DFT results

Formula	Space group	Theory	Cell volume per atom [Å³/atom]	lab value
α-cristobalite germanium dioxide	-	PBEsol	14.9	GeO2 (P42/mnm): volume 9.26 Å³/atom (diffraction)
rhombohedral BaLaNO	R3m	PBEsol	19.4	-